RbVO3 (Pbcm): calculated and measured properties

Bulk modulus
- calculated, r²SCAN+U: 29 GPa
- calculated, r2SCAN: 29 GPa
- calculated, r²SCAN+rVV10: 34 GPa
- measured: 42.9 GPa (single crystal, linear P-V fit, diamond-anvil single-crystal XRD)

Volume
- calculated, PET-OMAD-S (machine-learned potential): 17.08 Å³/atom
- calculated, r²SCAN+U: 17.22 Å³/atom
- calculated, PBE+U: 18.64 Å³/atom
- calculated, PBE: 18.48 Å³/atom
- calculated, r2SCAN: 17.21 Å³/atom
- calculated, PBEsol: 17.03 Å³/atom
- calculated, HSE06: 17.91 Å³/atom
- calculated, r²SCAN+rVV10: 16.64 Å³/atom
- measured: 17.18 Å³/atom (diffraction)

Band gap
- calculated, r²SCAN+rVV10: 3.45 eV
- calculated, GW (G0W0 from r²SCAN): 5.64 eV
- calculated, HSE06: 4.69 eV
- calculated, r²SCAN+U: 3.49 eV
- calculated, PBE: 3.02 eV
- calculated, DD-r²SCANH with spin-orbit coupling: 6.43 eV
- calculated, r2SCAN: 3.45 eV
- calculated, PBEsol: 3.01 eV
- calculated, G0W0 with spin-orbit coupling: 5.64 eV
- calculated, mBEEF: 3.35 eV
- calculated, BLYP: 3.04 eV
- measured: 3.1 eV (powder, 295 K, diffuse reflectance)